InGeAsO6 [P-31c]; r²SCAN+rVV10; E_f: -1.8 eV/atom
BiScO4 [I41md], (100) surface; r2SCAN; H adsorption energy at an anion site: -2.36 eV
MoAu2B4 [P-3m1]; r2SCAN; E_f: 0.1 eV/atom
TaMoGeB₂ [Pmmn, No. 59]; r2SCAN; K0: 232 GPa
Hf4GeB6 [P-6m2]; r2SCAN; calculated energy band gap: 0.0 eV
HoNi₄In [F4̄3m, No. 216]; r2SCAN; E_f: -0.4 eV/atom
Li2CaAl2O2N2 [P42/m]; r²SCAN+U ΔSCF, scaled to measurement; estimated lowest 4f→5d absorption energy of Ce³⁺: 2.51 eV
MoO₃ [I23, No. 197]; HSE06; total magnetic moment per atom: 0.0 Bohr magnetons per atom
ScNi₄Ge₂ (210) surface [P4₂/mnm, No. 136], spin-unpolarized; r2SCAN; work function Φ: 4.2 eV
Cu₃TiO₄ [C2/m, No. 12]; r2SCAN; E_f: -1.6 eV/atom
KBi2 [P21/m]; r²SCAN+rVV10; energy relative to competing phases: 76 meV atom⁻¹; electronic DOS g(EF): 0.30 per eV per atom
MgGa2SiN4 [Pmn21], (010) surface; r2SCAN; surface energy: 1.9 J/m²
Cs2InAlO4 [I-4]; r2SCAN; E_f: -2.2 eV/atom
Ca₅Cd₂O₇ [R3̄m, No. 166]; r²SCAN+rVV10; volumetric mass density: 4.76 g/cm³; energy relative to competing phases: 4 meV atom⁻¹; cohesive energy per atom: 5.13 eV/atom
InGaTe₂ [P6̄m2, No. 187]; optB86b-vdW; atomic volume: 33 A^3/atom
HgHfO₃ (100) surface [P2₁/m, No. 11]; the study of adsorption in HSE06+D4 (starting from r²SCAN's structures); E_ads of OH (HSE06+D4): 2.33 eV
Ba5MgSc2Mo2O15 [P63/mmc]; HSE06 (on a learned potential's structures, which DFT didn't relax again where its forces were small, with any size correction from that potential's own relaxations, and in HSE06's lattice); hydrogen interstitial migration energy along the most favorable pathway (HSE06): 1.12 eV
Zr₇WN₈ (100) surface [Fm3̄m, No. 225]; the study of adsorption in HSE06 (starting from r²SCAN's structures); DFT-HSE06 adsorption energy of atomic hydrogen: -0.99 eV
HgBe₄Te₅ [C2, No. 5]; HSE06; calculated minimum direct band gap: 2.44 eV; calculated SOC-corrected band gap: 2.11 eV
YCu₄O₈ (001) surface [P1̄, No. 2]; r2SCAN; surface energy: 0.2 J/m²
WMoNi₂P₄ (021) surface [Pmmn, No. 59]; PET-MAD; ΔE_ads of undissociated CO (relaxed and computed with an ML potential): -1.97 eV
LiBa8Cu3(AsO4)7(SO4) [P1]; r²SCAN+U (remark: the magnetic order is undecided); maximum on-site magnetic moment: 0.71 Bohr magnetons; magnetization: 0.01 T; energy by which FM order is favored over the best competing order: -6.4 meV per magnetic atom
sulvanite Cu₃VS₄; r2SCAN; atomic volume: 19 A^3/atom; vs lab value: volume = 19.59 Å³/atom (diffraction)
YScS₃ [Pnma, No. 62]; r²SCAN+rVV10; E_f: -2.3 eV/atom
ZrAl [R-3m], temperature: 1200; PET-OMAD, anharmonic (SCPH), on a structure that the potential relaxed and DFT didn't; static frequency of the softest supercell mode at 1200 K from SCPH with an MLIP: 38 cm⁻¹; lowest cell-doubling ω_static (SCPH, 1200 K, MLIP): 38 cm⁻¹; static-limit frequency of the softest q = 0 optical phonon at 1200 K from SCPH with a machine-learned force field: 72 cm⁻¹; anharmonicity measure σ including zero-point motion at 1200 K from SCPH with a machine-learned potential: 0.28; volume at 1200 K from SCPH with a machine-learned potential: 19.34 A^3/atom; vibrational contribution to the free energy at 1200 K by SCPH with a machine-learned force field (MLFF): -451.2 meV atom⁻¹
KCaSc₄Au₆Ge₆ [P3, No. 143]; a learned potential, on a structure that the potential relaxed and DFT didn't; equilibrium volume V0 from ML force field relaxation only (no DFT relaxation): 19.40 A^3/atom; energy of formation ΔEf from a machine-learned interatomic potential at the geometry optimized with that potential rather than DFT: -0.573 eV/atom; ΔE_MLIP vs. competing phases (MLIP-relaxed, not DFT-relaxed): 90 meV atom⁻¹
Mg₄Rh₆CuAs₆ [Im3̄m, No. 229]; r2SCAN; K0: 124 GPa
Li₂GaBS₄ [Pc, No. 7]; a calculation of effective masses (r²SCAN on HSE06's structure, without spin-orbit coupling); m*_DOS,e: 2.23 mₑ; density of states effective mass of holes mdh: 1.09 mₑ; mean hole effective mass mh*: 0.89 mₑ; minimum CB to CB+1 separation ΔE_min around the CBM: 0.07 eV; smallest principal value of the conduction-band effective mass tensor: 0.70 mₑ; electron effective mass in the heaviest direction: 1.59 mₑ
TiCo2Cu [Fm-3m]; r2SCAN; E_f: -0.1 eV/atom
Ni₃Ga₂Ge [P6₃/mmc, No. 194], Cᵢ center; r2SCAN; binding energy of a single interstitial C atom: -2.86 eV; relaxation volume of one C interstitial: 10.5 Å³; Δμ_tot of the cell upon incorporation of a single C atom: 0.00 Bohr magnetons
Li₄Ag₉Te₂ (0001) surface [P3̄, No. 147]; r2SCAN; surface energy: 0.2 J/m²
CuIr₇O₁₇ [P1̄, No. 2]; r2SCAN; atomic volume: 11 A^3/atom